Simulation summary

chromium fluoride CrF4 (P21/c, No. 14) by DFT-HSE06 => largest spin moment on one atom 1.725 μB
Be2PN3 (Cmc21) by optB86b-vdW (remark: doubtful: it includes the strain energy of another functional's geometry) => formation energy -1.18 eV/atom
intermetallic Ti6HfNb2In3 (Cmmm, No. 65), +1.2% biaxial strain in the (001) plane by PET-OMat-S (machine-learned potential) => lowest optical phonon at the zone centre (negative if imaginary) 43.19 cm⁻¹
EuZnSi (P63/mmc) by PBEsol+U => magnetic moment 2.35 μB/atom
cubic BAs (F-43m, No. 216), +3% uniaxial strain along [001] by M11-L => theoretical smallest direct gap 3.578 eV [experiment: unstrained BAs (zinc blende, F-43m): smallest direct gap 4.12 eV (300 K, spectroscopic ellipsometry)]
Se2S (C2) by r2SCAN+D3(BJ) => theoretical smallest direct gap 1.704 eV
Cd3MnSe4 (R3m) by PET-OMat-S (machine-learned potential) (remark: not the ground state) => shear modulus (Hill average) 14.89 GPa, Young's modulus (Hill average) 40.25 GPa, elastic constant C11 70.06 GPa, elastic constant C12 35.85 GPa, elastic constant C13 30.41 GPa, elastic constant C33 73.63 GPa
calcium lead hafnium oxide CaPbHf2O6 (Imm2, No. 44), +2% biaxial strain in the (100) plane by DFT-HSE06 => theoretical smallest direct gap 4.539 eV
intermetallic Rh2NiAl3 (P4/mmm, No. 123) by optB88-vdW => volume 13.0 Å³/atom
lithium silver indium telluride LiAgIn2Te4 (I-4, No. 82) by MS2 (remark: doubtful: it includes the strain energy of another functional's geometry) => formation energy -0.44 eV/atom
intermetallic NbAu6Ga (P4/mmm, No. 123) by MACE-MPA-0 (machine-learned potential) (remark: without LO-TO splitting) => highest zone-center phonon 137 cm-1
CaAl2B2O7 (R32, No. 155) by TASK => electron effective mass 0.59 m_e
beryllium silver vanadium oxide BeAgVO4 (I-4, No. 82) by DFT-PBEsol => volume 12.7 Å³/atom
intermetallic BaLaPt2Bi2 (P-3m1, No. 164), on the lattice of BaLaNi2Bi2 by WC => theoretical band gap 0.00 eV
cesium gold bromide CsAuBr6 (R-3, No. 148) by DFT-r2SCAN => lowest optical phonon at the zone centre (negative if imaginary) 36.67 cm⁻¹
intermetallic NbFePt2 (P4/mmm, No. 123) by MS-B86bl => magnetic moment 0.29 μB/atom
Al5C3N (P63mc, No. 186) by DFT-HSE06 => theoretical band gap 1.74 eV [experiment: Al5C3N (alloy, P63/mmc): band gap 2.2 eV]
Cs2MgSiTe4 (I-42m) by DFT-r2SCAN => static dielectric constant 7.6
thallium bismuth sulfide TlBiS2 (R3m, No. 160) by DFT (LDA) => volume 25.4 Å³/atom [experiment: TlBiS2 (R-3m): volume 26.59 Å³/atom (295 K, diffraction)]
calcium tin bromide CaSnBr4 (C2/m, No. 12) by DFT (LDA) => electron effective mass 0.54 m_e
intermetallic Pt3Al (R-3m, No. 166) by DFT-HSE06 => theoretical band gap 0.00 eV
intermetallic Sc2AlHg (Fm-3m, No. 225) by DFT-HSE06 => density of states within about 0.2 eV of the Fermi level 0.540 states/eV per atom, mean Fermi velocity 4.310 10⁵ m/s, shear modulus (Hill average) 35.58 GPa, Young's modulus (Hill average) 93.35 GPa, elastic constant C11 97.93 GPa, elastic constant C12 74.98 GPa
Cd4MnSe2Te3 (Imm2) by PET-OMat-S (machine-learned potential) (remark: not the ground state) => lowest optical phonon at the zone centre (negative if imaginary) 29.07 cm⁻¹
titanium niobium silicide Ti2NbSi2 (P4/mbm, No. 127) by DFT (LDA) => volume 14.7 Å³/atom
MgTe (P42/mnm), at 0.5 GPa by DFT-r2SCAN (remark: without LO-TO splitting) => highest zone-center phonon 281 cm-1
magnesium arsenide MgAs2 (I4122, No. 98), at 1 GPa by DFT-r2SCAN => lowest optical phonon at the zone centre (negative if imaginary) 84.00 cm⁻¹, mean lattice thermal conductivity at 300 K 6.943 W/(m K), lattice thermal conductivity across the c axis at 300 K 5.898 W/(m K), lattice thermal conductivity along the c axis at 300 K 9.032 W/(m K), mean lattice thermal conductivity at 300 K with a single isotope of each element 7.000 W/(m K)
intermetallic La2Au (Immm, No. 71) by BLYP => density of states within about 0.4 eV of the Fermi level 1.764 states/eV per atom
intermetallic MoCu6Al (P4/mmm, No. 123), on the lattice of MoNi6Al by DFT (LDA) => density of states within about 0.2 eV of the Fermi level 0.647 states/eV per atom
ordered Mg0.5Hg0.5Se (I-42d, No. 122), -1% uniaxial strain along [001] by DFT-PBEsol (remark: without LO-TO splitting) => highest zone-center phonon 283 cm-1
K2NaLiZn2Te4 (C222) by HISS => theoretical band gap 2.43 eV
CsBrF2 (R-3m), +1.5% biaxial strain in the (0001) plane by AM05 => volume 25.5 Å³/atom
SbO2F (Cc, No. 9) by rVV10 (remark: doubtful; without LO-TO splitting) => highest zone-center phonon 791 cm-1